Computed values

rhombohedral LuLaCO (No. 160), +1.5% uniaxial strain along [0001]
functional: DFT (PBEsol)
remark: doubtful: the gap is so narrow that the bands may be crossed or inverted
calculated smallest direct gap: 0.091 eV

wurtzite CdSe (P63mc)
functional: DFT (PBE)
calculated smallest direct gap: 0.550 eV
lab value: band gap 1.74 eV (300 K)

orthorhombic ordered CdS$_{0.75}$Se$_{0.25}$ (No. 38)
functional: DFT (PBE)
calculated smallest direct gap: 0.786 eV

trigonal InF$_3$ (No. 164), on the lattice of LuF3
functional: HSE06 hybrid DFT
calculated smallest direct gap: 5.708 eV
lab value: unstrained InF3 (R-3c): band gap 8.2 eV

Al2B2N3As (Pmm2)
functional: mBJ
calculated smallest direct gap: 2.054 eV

trigonal ordered Hf$_{0.25}$Zr$_{0.75}$Se$_2$ (No. 164)
functional: HSEsol
calculated smallest direct gap: 0.775 eV

Cd3SeTe2 (Imm2)
functional: HSEsol
calculated smallest direct gap: 1.222 eV

tetragonal SnZnO$_2$ (No. 99)
functional: GLLB-SC
calculated smallest direct gap: 3.135 eV

Sn2SrCaHf4O12 (I4/mmm)
functional: r2SCAN meta-GGA
calculated smallest direct gap: 3.738 eV

cubic K2SnCl6 (Fm-3m)
functional: HSE06@PBE
calculated smallest direct gap: 3.780 eV

MgS (P63mc), +2.4% biaxial strain in the (0001) plane, other dimensions held
functional: HSE06@PBE
calculated smallest direct gap: 4.293 eV

Mg2Cd4Se3Te3 (P3m1), at 6 GPa
functional: DFT (PBEsol)
calculated smallest direct gap: 0.621 eV

rhombohedral perovskite GaLaO$_3$, +1.5% biaxial strain in the (0001) plane
functional: HSE06 hybrid DFT
calculated smallest direct gap: 5.282 eV
lab value: unstrained GaLaO3 (Pnma): band gap 4.4 eV

trigonal ordered In$_{0.875}$Ga$_{0.125}$Te$_{0.125}$Se$_{0.875}$ (No. 156)
functional: HSE06 hybrid DFT
calculated smallest direct gap: 0.929 eV

monoclinic ordered Zn$_{0.5}$Cd$_{0.5}$SiO$_3$ (No. 8)
functional: HSE06@PBE
calculated smallest direct gap: 3.144 eV

rhombohedral Li$_2$GeTeO$_6$ (No. 146), on the lattice of Li2ZrTeO6
functional: DFT (PBE)
calculated smallest direct gap: 0.986 eV
lab value: unstrained Li2GeTeO6 (R3): band gap 4.65 eV (powder, diffuse reflectance)